Experimentally, AlSb (F-43m) has a volume of 28.86 Å³/atom (diffraction). Calculations on wurtzite AlSb (P6$_3$mc) with LAK yield a volume of 30.8 Å³ per atom.
With DFT (PBE), we obtain for TiNbC2 (Fd-3m) a density of states within about 0.4 eV of the Fermi energy of 0.323 states/eV per atom.
With DFT (PBEsol), we obtain for LiCu2H6 (P321) a volume of 6.9 Å³ per atom.
With DFT-LDA, we obtain for Ga2AlInN3P (Pm, No. 6) ((001) plane strained biaxially by -2%) a volume of 13.6 Å³ per atom.
Calculations on W5GeSi9 (Fmm2) with MACE-MPA-0 (machine-learned potential) yield a volume of 13.7 Å³ per atom.
Calculations on PtNi3Ge2Si2 (Pm) (+3.6% biaxial strain in the (100) plane) with AM05 yield a density of states within about 0.2 eV of the Fermi energy of 0.369 states/eV per atom, a strain energy E$_s$ of 22.71 meV atom⁻¹ and an average in-plane stress (tensile positive) of 6.420 GPa.
Calculations on HfMoN$_2$ (Pmm2) with r²SCAN+rVV10 yield a volume of 10.8 Å³ per atom.
Calculations on NbNiAl2 (I4/mmm) with DFT (PBE) yield a volume of 14.7 Å³ per atom.
Experiment gives unstrained NaCuSe (P4/nmm) a = 4.1, c = 6.82 Å (diffraction). With DFT (PBEsol), we obtain for NaCuSe (P4/nmm) (+2.4% uniaxial strain along [110]) a lattice parameter a of 4.047 Å, a cell length c of 6.765 Å, a ρ$_{calc}$ of 4.963 g cm⁻³, a mean nearest-neighbour distance of 2.648 Å, a d$_{min}$(Se–first shell) of 2.511 Å and a longest center-to-vertex distance in the Se coordination polyhedron of 2.511 Å.
With rVV10, we obtain for MnCoNiPb (F-43m) a magnetic moment per atom of 1.30 μ_B/atom.
With DFT-LDA, we obtain for Ge$_2$V$_2$Te$_5$ (P-3m1) (on the lattice of Ge2Sb2Te5) a magnetic moment per atom of 0.45 μ_B/atom.
With WC, we obtain for I2MoP2W (P-6m2) a density of states within about 0.2 eV of the Fermi energy of 0.646 states/eV per atom.
Calculations on Ag4Cu5Sn2Sb (Cm) with PBE+D3 yield a density of states within about 0.4 eV of the Fermi energy of 0.281 states/eV per atom.
With HSEsol, we obtain for HfZr$_2$TiO$_8$ (Pmm2) a calculated minimum vertical band gap of 3.742 eV.
Calculations on Li$_8$SiO$_6$ (P6$_3$cm) with PBE+D3(BJ) yield a calculated E$_{gap}$ of 4.69 eV.
With HSE06@PBE, we obtain for a sheet of CdZnCl$_4$ (+1% biaxial strain in its plane) a calculated E$_{gap}$ of 5.35 eV.
With DFT (PBEsol), we obtain for LiAu6Cd (P4/mmm) a lattice parameter a of 4.059 Å, a cell length c of 8.108 Å, a ρ$_{calc}$ of 16.18 g cm⁻³, a mean nearest-neighbour distance of 2.829 Å, a d$_{min}$(Li–first shell) of 2.816 Å and a longest center-to-vertex distance in the Li coordination polyhedron of 2.870 Å.
In the lab, unstrained ZrO2 (tetragonal, P42/nmc) shows a highest zone-centre phonon of 648 cm⁻¹ (powder, Raman spectroscopy). With DFT (PBEsol), we obtain for ZrO2 (P42/nmc) (+2.4% biaxial strain in the (001) plane) (remark: without LO-TO splitting) a top zone-centre optical mode of 626 cm^-1.
Calculations on Hf2Au (I4/mmm) (+1.5% biaxial strain in the (001) plane) with PET-MAD-S 1.6 (machine-learned potential) (remark: without LO-TO splitting) yield a top zone-centre optical mode of 160 cm^-1.
With PBE+U+D3, we obtain for CuSbOS (R3m) an electron effective mass m* of 0.58 m₀.
Experiment gives Cs2PtI6 (Fm-3m) a band gap of 1.3 eV (powder, experimental gap). Calculations on vacancy-ordered double perovskite Cs$_2$PtI$_6$ with HSE06 hybrid DFT yield a calculated E$_{gap}$ of 1.43 eV.
Calculations on Ga2ScAlO6 (R3) with DFT (PBE) (remark: without LO-TO splitting) yield a top zone-centre optical mode of 652 cm^-1.
Calculations on Ti3MoCN3 (No. 38) with MACE-MPA-0 (machine-learned potential) yield a bulk modulus of 241 GPa.
Calculations on Zn$_5$S$_4$Se (R3m) with Stillinger-Weber (force field) (remark: without LO-TO splitting) yield a top zone-centre optical mode of 467 cm^-1.